Formula, Symmetry, Case, lab value, Method, Remark, Result
MgIr8(110) surface, "I4/mmm, tetragonal", 11.5 Å film, -, SevenNet-0 (machine-learned potential), -, surface formation energy 2.71 J/m2
BaPd2Ga, "R-3m, rhombohedral", -, -, PET-OMat-S (machine-learned potential), -, formation energy -0.68 eV/atom
La2AuGe, "P4/mmm, tetragonal", -, -, BEEF-vdW, -, density of electronic states g(E) within roughly 0.2 eV on either side of the Fermi level 0.994 states/eV per atom; average Fermi velocity 3.081 10⁵ m/s
Ca3Ag2Zn7, "R-3m, rhombohedral", -, -, SevenNet-0 (machine-learned potential), -, wavenumber of the lowest-lying optical phonon at the Brillouin zone centre (negative if imaginary) 47.35 cm⁻¹
MgTi5N6, "C2/m, monoclinic", "W_Ti (site 3 of 3), 1 in 15", -, r²SCAN, -, density of electronic states g(E) within roughly 0.4 eV on either side of the Fermi level 0.302 states/eV per atom
Sr4PdAu3Zn4, "Pm, monoclinic", -, -, DFT-LDA, doubtful: it includes the strain energy of another functional's geometry, ΔH_mix relative to SrPdZn (Pnma) and SrAuZn (Pnma) -0.608 meV atom⁻¹
RuB2, -, "(110) film, about 7 Å thick, with Al for the outermost B", -, DFT-LDA, -, work function φ 3.95 eV
Zr4VCN4, "I4mm, tetragonal", -, -, r²SCAN, -, volume 11.9 Å3/atom
TaNb2Rh3, P4/mmm, "neutral Ta vacancy, 24-atom cell, from the pure elements", -, HSE, doubtful: it includes the strain energy of another functional's geometry, E_form 2.08 eV
CaAgZn4, "F-43m, cubic", "Zr_Ca, 1 in 4", -, r²SCAN, -, length of lattice vector a 7.381 Å; average distance from the dopant site to its 16 nearest neighbors 3.034 Å; relative change in volume per atom -1.591 %
Ca2LaN2, R-3m, "(11-20) surface, 5.5 Å film", -, TASK, -, density of electronic states g(E) within roughly 0.2 eV on either side of the Fermi level 0.277 states/eV per atom
Fe2Ni7, "P-62m, hexagonal", "Zn_Fe, 1 in 6", -, GGA-PBEsol, -, length of lattice vector a 6.752 Å; unit-cell edge length c 2.436 Å; average distance from the dopant site to its 11 nearest neighbors 2.465 Å; relative change in volume per atom 0.355 %
LaAsTe, Pnma, -, "volume = 28.05 Å³/atom (153 K, diffraction)", GGA-PBEsol, -, volume 27.5 Å3/atom
Au6Sn2Bi3Sb, "Amm2, orthorhombic", -, -, HSE, -, calculated band gap 0.00 eV
Sc4AgZn2Al, R-3m, -, -, GGA-PBEsol, -, elastic modulus C33 178.9 GPa; elastic modulus C44 38.51 GPa; Poisson's ratio (Hill) 0.284; polycrystalline longitudinal sound velocity 5.340 km s⁻¹; transverse acoustic velocity v_T in polycrystalline form 2.932 km s⁻¹; Debye temperature (elastic) 367.3 K
MnRu3, Pmmn, "(100) surface, 8.3 Å film", -, r²SCAN, doubtful, work function φ 4.80 eV
arsenic telluride, "P-1, triclinic", -, "As2Te3 (alpha, monoclinic, C2/m): band gap = 0.46 eV", mTASK, -, calculated widest band gap in the vicinity of the Fermi level 0.352 eV; calculated gap between the highest occupied and lowest unoccupied levels 0.352 eV
Ti4SnTe8, "I-4m2, tetragonal", "Te_Ti^×, 26-atom cell, from the pure elements", -, PET-OMat-S (machine-learned potential), -, E_form 2.49 eV
W5Ir4Ni, P4/mmm, "(110) surface, 5.8 Å film", -, HSE, -, work function φ 4.69 eV
ZrTi4N2, "R-3m, rhombohedral", "Zr_Ti^× (site 1 of 2), 28-atom cell", -, MS-B86bl, -, density of electronic states g(E) within roughly 0.4 eV on either side of the Fermi level 0.855 states/eV per atom
LaRh6Sn4, P-6m2, "Pt substituting for Rh (12-fold site), 1 in 18", -, MGGAC, -, density of electronic states g(E) within roughly 0.4 eV on either side of the Fermi level 0.454 states/eV per atom
ordered CdSi0.5Ge0.5PAs, "P1, triclinic", -, -, r²SCAN, -, volume 23.2 Å3/atom
HfRhPtZn, "I-4m2, tetragonal", "V_Zn^×, 32-atom cell, from the pure elements", -, MS-B86bl, doubtful: it includes the strain energy of another functional's geometry, E_form 2.02 eV
Ba2PtAs2(010) surface, "C2/m, monoclinic", 6.4 Å film, -, WC, -, density of electronic states g(E) within roughly 0.2 eV on either side of the Fermi level 0.392 states/eV per atom